Computed values

Within MACE-MPA-0 (machine-learned potential), cubic Mg (magnesium metal) in Im-3m is found to have a V/N of 22.7 Å³/atom. Experimentally, Mg (P63/mmc) has a volume of 23.24 Å³/atom (diffraction).
rhombohedral K2Nb2O3Se3 in R3m was studied in SevenNet-l3i5 (machine-learned potential), where its V/N equals 20.0 Å³/atom.
Within MACE-MPA-0 (machine-learned potential), orthorhombic BaSrZr2O6 in Pmm2 (under uniaxial strain of -0.5% in the [010] direction) is found to have a V/N of 15.1 Å³/atom.
orthorhombic GeSi4C4Sn in Imm2 (+2% (001) biaxial strain) was studied in GFN1-xTB (tight binding), where its V/N equals 13.5 Å³/atom.